{"formula": "In2N2Sr", "sg": "P63/mmc", "xc": "r2SCAN + SOC", "remark": "The undoped crystal's own electrons and holes change the coefficient by 10 μV/K or more up to 10¹⁹ per cm³ at 900 K, and the second set's often at heavier doping and lower temperature too. Those values hang on the gap, and on giving electrons and holes the same relaxation time. r2SCAN usually makes a gap too narrow. HSE06 gives these bands a gap of 1.12 eV", "undoped Seebeck coefficient (300 K) [μV/K]": -498}
{"formula": "PbFCl-type lanthanum fluoride sulfide", "xc": "r2SCAN", "hole polaron mass [m_e]": 3.4}
{"formula": "Ga5P3Te3", "sg": "Pmm2", "xc": "r2SCAN+rVV10", "rms displacement along one axis at 0 K (Ga) [Å]": 0.044, "rms displacement along one axis at 0 K (P) [Å]": 0.048, "rms displacement along one axis at 0 K (Te) [Å]": 0.040}
{"formula": "Sr3PtAg", "sg": "Cmmm", "xc": "r2SCAN", "field gradient Vzz (Pt) [×10²¹ V/m²]": 8.22, "field gradient's asymmetry (Pt)": 0.68}
{"formula": "botallackite (tribasic copper chloride)", "case": "at a temperature of 300 K", "xc": "r2SCAN+rVV10", "median free path (heat carriers) [nm]": 18}
{"formula": "LiNd2IrO6", "sg": "P21/c", "xc": "r2SCAN", "rms displacement along one axis at 298 K (Li) [Å]": 0.119, "rms displacement along one axis at 298 K (Nd) [Å]": 0.075, "rms displacement along one axis at 298 K (Ir) [Å]": 0.059, "rms displacement along one axis at 298 K (O) [Å]": 0.083}
{"formula": "AlFe2", "sg": "Pnma", "xc": "r2SCAN + SOC", "orbital moments (spins along c, Al) [μB]": -0.001, "orbital moments (spins along a, Al) [μB]": -0.002}
{"formula": "CdI2-type manganese diiodide", "xc": "r2SCAN + SOC", "orbital moments (spins along c, Mn) [μB]": 0.025, "orbital moments (spins along c, I) [μB]": 0.004, "orbital moments (spins along a, Mn) [μB]": 0.026, "orbital moments (spins along a, I) [μB]": 0.005}
{"formula": "GaMgMnRu", "sg": "F-43m", "xc": "r2SCAN + SOC", "magnetic anisotropy constant [MJ/m³]": -0.20, "magnetic anisotropy energy [meV per magnetic atom]": -0.073}
{"formula": "CrPd8Pt2", "sg": "C2/m", "xc": "r2SCAN + SOC", "orbital moments (spins along [−0.18 0 1], Cr) [μB]": 0.035, "orbital moments (spins along [−0.18 0 1], Pt) [μB]": 0.132, "orbital moments (spins along b, Cr) [μB]": 0.035, "orbital moments (spins along b, Pt) [μB]": 0.123}
{"formula": "alpha-lanthanum metaborate", "case": "point defect B_{i}", "xc": "r2SCAN with HSE06 band edges", "remark": "further charges may be stable", "transition level below conduction band (-2/-3) [eV]": 1.13}
{"formula": "Ni8Ir", "sg": "I4/mmm", "xc": "r2SCAN + SOC", "orbital moments (spins along c, Ir) [μB]": 0.160, "orbital moments (spins along a, Ir) [μB]": 0.168}
{"formula": "Ag5AuGa2", "sg": "Immm", "case": "recoil-free γ-ray resonance absorption by gold-197", "xc": "r2SCAN", "quadrupole splitting (Au) [mm/s]": -1.23, "field gradient Vzz (Au) [×10²¹ V/m²]": -11.5, "field gradient's asymmetry (Au)": 0.26}
{"formula": "CoIn2La6Zn", "sg": "R-3", "xc": "r2SCAN", "Curie Weiss temperature [K]": -81}
{"formula": "iron(III) selenite", "sg": "P63/m", "expt.": "volume = 14.04 Å³/atom (293 K, diffraction)", "xc": "LDA", "volume [Å³/atom]": 12.3}
{"formula": "FeGaMn2", "sg": "Imm2", "expt.": "FeGaMn2 (tetragonal Heusler (D0_22-type), I4/mmm): saturation moment per atom = 0.1775 μB (5 K, magnetometry)", "xc": "r2SCAN", "magnetisation [T]": 0.21, "spin polarisation at Fermi level [%]": -40}